With rev-vdW-DF2, we obtain for Cr₄OSe₃Cl₄ (Pmm2) (in the unit cell of Cr₄OS₃Cl₄) a mean distance to the nearest neighbour of 2.299 Å and a mean distance from the Se site to its 4 nearest neighbours of 2.434 Å.
Calculations on Fe2PtNi (Cmmm) (-3% biaxial strain in the (010) plane) with PBEsol yield a volume of 11.8 Å³/atom.
Calculations on Heusler MnNi2Ge (Fm-3m) with PW91 yield a magnetic moment of 0.95 μB/atom.
With SCAN, we obtain for rock-salt titanium carbide (Fm3̄m) a density of states within about 0.2 eV of the Fermi level of 0.129 states/eV per atom, a Drude plasma energy (mean over directions) of 3.846 eV and a resistivity times mean free path, ρλ (mean over directions) of 23.15 10⁻¹⁶ Ω m².
Calculations on magnetite (ferroferric oxide) with PBE (remark: doubtful: it includes the strain energy of another functional's geometry) yield a formation energy of -1.36 eV/atom. In experiments on it, the formation enthalpy is -1118.4 kJ/mol (magnetite, α, 298 K).
With r²SCAN+D3(BJ), we obtain for Na₂SrGeS₄ (I4̄2m) a computed smallest direct gap of 2.930 eV. Experimentally, Na2SrGeS4 (R3c) has a band gap of 3.8 eV (powder, optical absorption edge).
With PET-MAD-S 1.6 (machine-learned potential), we obtain for WTiO₄ (I4̄m2) (+1% isotropic strain within the (001) plane) a lowest optical phonon at the zone centre (negative if imaginary) of 77.38 cm⁻¹.
With LDA, we obtain for MgCdO2 (P4/mmm) a volume of 11.2 Å³/atom.
Calculations on a free-standing 2D crystal of BSb (boron antimonide) (under an in-plane biaxial strain of +1%) with HSE06@PBE yield an electron affinity of 4.04 eV.
With MACE-MPA-0 (machine-learned potential), we obtain for SrPbSn2O6 (Amm2) (-1.5% uniaxial strain along [010]) an energy relative to the unstrained cell of 1.765 meV/atom and a uniaxial stress, positive in tension of -2.744 GPa.
Calculations on Sc₃Mn₃B (Fd3̄m) with PBE yield a magnetic moment of 0.46 μB/atom.
Calculations on Cd7HgSe8 (P3m1) with Stillinger-Weber (force field) yield an elastic constant C44 of 26.91 GPa, a Poisson's ratio (Hill average) of 0.267, a longitudinal speed of sound in a polycrystal of 3.909 km/s, a transverse speed of sound in a polycrystal of 2.204 km/s and an elastic Debye temperature of 241.2 K.
With PBE, we obtain for ZrTi₃O₈ (P4̄m2) a computed smallest direct gap of 2.263 eV.
With PBE, we obtain for a free-standing 2D crystal of LiInCl₄ a mean distance to the nearest neighbour of 2.538 Å, a height between the outermost atoms of 2.948 Å, a lattice constant a of 3.793 Å, a lattice constant b of 6.461 Å and a mean distance from the In site to its 6 nearest neighbours of 2.568 Å.
Calculations on CdSn₂Zn₃O₆ (Pmm2) (under an applied pressure of 6 GPa) with PBE+D3(BJ) yield a density of 7.178 g/cm³, a mean distance to the nearest neighbour of 2.069 Å, a shortest distance from Zn to its first shell of neighbours of 1.944 Å, a longest distance from Zn to its first shell of neighbours of 2.190 Å and a change in volume of -21.34 %.
Calculations on ZnCdBi₄Se₈ (C2) with PBEsol yield a volume of 27.8 Å³/atom.
Calculations on Nd₂Ti₂O₅Se (P4/mmm) with SevenNet-l3i5 (machine-learned potential) yield an elastic constant C44 of 10.26 GPa.
With LDA, we obtain for FeMn2CSi (P4/mmm) a density of states within about 0.2 eV of the Fermi level of 0.913 states/eV per atom, a spin polarisation near the Fermi level of -49.19 % and a largest spin moment on one atom of 0.846 μB.
Calculations on LiLa2RuO6 (P21/c) (-1.5% biaxial strain in the (010) plane) with vdW-DF2 yield a magnetic moment of 0.30 μB/atom.
With PBEsol, we obtain for Ba₄Zr₃SnO₁₂ (P4/mmm) (+1% isotropic strain within the (001) plane) a strain normal to the (001) plane of -0.516 %.
With GFN1-xTB (tight binding), we obtain for Si₂GeN₄ (P2₁/m) (-2% uniaxial strain parallel to [100]) a hole mass (harmonic mean over directions) of 2.131 m_e, an energy relative to the unstrained cell of 2.550 meV/atom and a uniaxial stress, positive in tension of -3.387 GPa.
Calculations on Li₄AgF₅ (C2/m) (+0.75% isotropic strain within the (001) plane) with PET-MAD-S 1.6+D3(BJ) (machine-learned potential) yield a volume of 9.6 Å³/atom.
Calculations on TaMoS₃Se (P3m1) (+0.8% isotropic strain within the (0001) plane) with rev-vdW-DF2 yield a lattice constant a of 3.305 Å, a lattice constant c of 12.35 Å, a density of 6.423 g/cm³, a mean distance to the nearest neighbour of 2.471 Å, a shortest distance from Ta to its first shell of neighbours of 2.471 Å and a longest distance from Ta to its first shell of neighbours of 2.474 Å.
Calculations on vacancy-ordered double perovskite cesium chloroplatinate (+1% uniaxial strain parallel to [111]) with GW (G0W0@PBE) yield a computed smallest direct gap of 4.387 eV. Experimentally, unstrained Cs2PtCl6 (Fm-3m) has an optical gap of 2.16 eV (powder).
With PBE, we obtain for rock-salt TaC (Fm-3m) (+2% uniaxial strain along [111]) a volume of 11.3 Å³/atom. In the lab, unstrained TaC (Fm-3m) shows a volume of 11.04 Å³/atom (diffraction).
With PBEsol, we obtain for Ba₃SrTa₂O₉ (P3̄m1) (-0.8% isotropic strain within the (112̄0) plane) (remark: doubtful) a hole mass (harmonic mean over directions) of 1.608 m_e.
Calculations on BeCl2 (Ibam) (on the lattice of BeBr2) with HSE06@PBE yield a computed smallest direct gap of 7.860 eV.
Calculations on FeTi₂S₂Se₂ (C2/m) with GFN1-xTB (tight binding) (remark: doubtful: it relaxed to a cell whose proportions differ from the given one's by over 8%) yield a density of states within about 0.2 eV of the Fermi level of 2.069 states/eV per atom.
Calculations on a free-standing 2D crystal of InGaSTe₂ with PBEsol yield a lowest optical phonon at the zone centre (negative if imaginary) of 32.07 cm⁻¹.
Calculations on Mg₅S₃Te₂ (I4̄m2) with PBE yield a density of 2.900 g/cm³, a mean distance to the nearest neighbour of 2.580 Å, a lattice constant a of 4.295 Å, a lattice constant c of 29.35 Å and a mean distance from the Mg site to its 4 nearest neighbours of 2.608 Å.
With PBEsol, we obtain for LiCaN (Pnma) (+1% isotropic strain within the (001) plane) an energy relative to the unstrained cell of 1.087 meV/atom and a mean in-plane stress, positive in tension of 1.439 GPa.
Calculations on Sn3N4 (I-43d) with PET-OMAD-S (machine-learned potential) yield a Vickers hardness (empirical estimate) of 6.347 GPa. As measured, Sn3N4 (Fd-3m) has a Vickers hardness of 11 GPa (load 1 N).